{"formula": "Al4SbAs3", "sg": "Pmm2", "xc": "DFT (PBEsol)", "remark": "doubtful", "harmonic mean of the directional hole effective masses [m0]": 0.359}
{"formula": "GeZnSSe", "sg": "P-6m2", "xc": "rev-vdW-DF2", "a-axis length [Å]": 3.814, "c [Å]": 16.93, "volumetric mass density [g/cm^3]": 3.877, "average nearest-neighbor distance ⟨d_NN⟩ [Å]": 2.417, "minimum first-shell coordination distance d_min of Zn [Å]": 2.228, "maximum first-shell Zn–neighbour separation r_max [Å]": 2.228}
{"formula": "KBiHf₂O₆", "sg": "Amm2", "case": "at 8 GPa", "xc": "HSE06@PBE", "calculated E_g (direct) [eV]": 5.518}
{"formula": "K₂TaVO₆", "sg": "Fm-3m", "xc": "PBE+U", "remark": "doubtful", "electron band mass [m0]": 0.45}
{"formula": "ordered Ge₀.₅Sn₀.₅Se₂", "case": "atomically thin sheet, on the lattice of ZrSnSe4", "xc": "DFT (PBEsol)", "average nearest-neighbor distance ⟨d_NN⟩ [Å]": 2.620, "vertical height h between the lowest and highest atoms [Å]": 3.065, "mean Ge-site bond distance (CN = 6) [Å]": 2.603}
{"formula": "PbZn2PSb", "sg": "P4mm", "case": "at 4 GPa", "xc": "r2SCAN meta-GGA", "ΔV/V [%]": -7.653}
{"formula": "Al2AsP", "sg": "P3m1", "case": "-1.5% biaxial strain in the (10-10) plane", "xc": "PBE+D3", "calculated E_g (direct) [eV]": 1.787}
{"formula": "Sc2Ge2Te5", "sg": "P-3m1", "case": "-1.2% uniaxial strain along [0001]", "xc": "rev-vdW-DF2", "average volume per atom [Å^3/atom]": 28.3}
{"formula": "K₂AuAs", "sg": "Cmcm", "case": "+2% biaxial strain in the (001) plane, other dimensions held", "xc": "DFT (PBEsol)", "harmonic mean of the directional hole effective masses [m0]": 1.328, "ΔE vs. the undeformed cell [meV/atom]": 3.938, "average of the two in-plane principal stresses (tension taken as positive) [GPa]": 1.071}
{"formula": "Pb₂FeBiO₆", "sg": "Fm-3m", "case": "at 5 GPa", "xc": "DFT (PBEsol)", "remark": "not the ground state", "a-axis length [Å]": 8.042, "volumetric mass density [g/cm^3]": 9.899, "average nearest-neighbor distance ⟨d_NN⟩ [Å]": 2.078, "minimum first-shell coordination distance d_min of Bi [Å]": 2.178, "maximum first-shell Bi–neighbour separation r_max [Å]": 2.178, "ΔV/V [%]": -3.435}
{"formula": "CsLiS", "sg": "P6₃/mmc", "xc": "DFT (PBEsol)", "remark": "without LO-TO splitting", "maximum zone-center phonon frequency (no LO-TO splitting) [1/cm]": 355}
{"formula": "rock salt strontium oxide", "sg": "Fm-3m", "expt.": "volume = 17.19 Å³/atom (298 K, diffraction)", "xc": "DFT (PBE)", "average volume per atom [Å^3/atom]": 17.6}